Q: What does DSH give for tetragonal Ba2GaNbO6 (P4/mmm)?
A: The theoretical widest DOS gap near the Fermi level EF is 2.907 eV and the theoretical energy of the lowest unoccupied state relative to the highest occupied state is 2.907 eV.

Q: What does hybrid DFT (HSE06) give for Sb substituting for Ge (Sb_Ge) in cubic antiperovskite Ca3GeO (Pm-3m) (1 in 8)?
A: The theoretical widest DOS gap near the Fermi level EF is 0.511 eV and the theoretical energy of the lowest unoccupied state relative to the highest occupied state is 0.000 eV.
As measured, Ca3GeO (Imma) has an optical gap of 0.8 eV (from a Tauc plot for a direct gap, at room temperature, by diffuse reflectance, on a pressed powder).

Task: estimate the DFT-PBEsol result for orthorhombic BaYAgS2Se (Cmcm).
Answer: theoretical widest DOS gap near the Fermi level EF 1.340 eV and theoretical energy of the lowest unoccupied state relative to the highest occupied state 1.340 eV

Task: estimate the DSH result for a neutral Se vacancy (V_Se) in tetragonal Tl2SeCl2Br4 (I4/m) (36-atom cell) (remark: doubtful: the cell's symmetry or starting geometry may have kept it from a lower structure).
Answer: theoretical widest DOS gap near the Fermi level EF 1.855 eV and theoretical energy of the lowest unoccupied state relative to the highest occupied state 1.855 eV

Task: estimate the r²SCAN+rVV10 result for C substituting for N (C_N) (site 4 of 4) in orthorhombic YScN2 (Cmmm) (1 in 24).
Answer: theoretical widest DOS gap near the Fermi level EF 0.242 eV and theoretical energy of the lowest unoccupied state relative to the highest occupied state 0.000 eV

Q: What does hybrid DFT (HSE06) give for a neutral Cu vacancy (V_Cu) in orthorhombic SrScCuTe3 (Cmcm) (36-atom cell)?
A: The theoretical widest DOS gap near the Fermi level EF is 0.979 eV and the theoretical energy of the lowest unoccupied state relative to the highest occupied state is 0.000 eV.

Task: estimate the hybrid DFT (HSE06) result for SrLu2O4 (Cmcm).
Answer: theoretical widest DOS gap near the Fermi level EF 4.725 eV and theoretical energy of the lowest unoccupied state relative to the highest occupied state 4.725 eV

Q: What does HSE03 give for Bi substituting for S (Bi_S) (next to 1 Sb) in a sheet of SbS2 (1 in 20) (remark: doubtful: the cells may differ in a second way, such as a distortion that only some of them made, so their differences needn't come from the stated change)?
A: The theoretical widest DOS gap near the Fermi level EF is 1.186 eV.

Q: What does hybrid DFT (HSE06) give for cubic TiAuAl (F-43m)?
A: The theoretical widest DOS gap near the Fermi level EF is 1.067 eV and the theoretical energy of the lowest unoccupied state relative to the highest occupied state is 1.067 eV.

Task: estimate the hybrid DFT (HSE06) result for a neutral In vacancy (V_In) in trigonal InAl5N6 (P3m1) (48-atom cell) (remark: doubtful).
Answer: theoretical widest DOS gap near the Fermi level EF 2.467 eV, net μ_spin per cell 0.500 μ_B and largest single-site spin moment (m_max) 0.269 μ_B

Task: estimate the DFT-PBEsol result for Mo substituting for Ta in LiTaO3 (Cmcm) (1 in 6).
Answer: theoretical widest DOS gap near the Fermi level EF 2.277 eV and theoretical energy of the lowest unoccupied state relative to the highest occupied state 0.998 eV
Experiment gives undoped LiTaO3 (R3c) a band gap of 4.6 eV.

Task: estimate the hybrid DFT (HSE06) result for Te substituting for Cl (Te_Cl) in cubic Tl2ReCl6 (Fm-3m) (1 in 24) (remark: not the ground state; doubtful: the cell's symmetry or starting geometry may have kept it from a lower structure).
Answer: theoretical widest DOS gap near the Fermi level EF 1.041 eV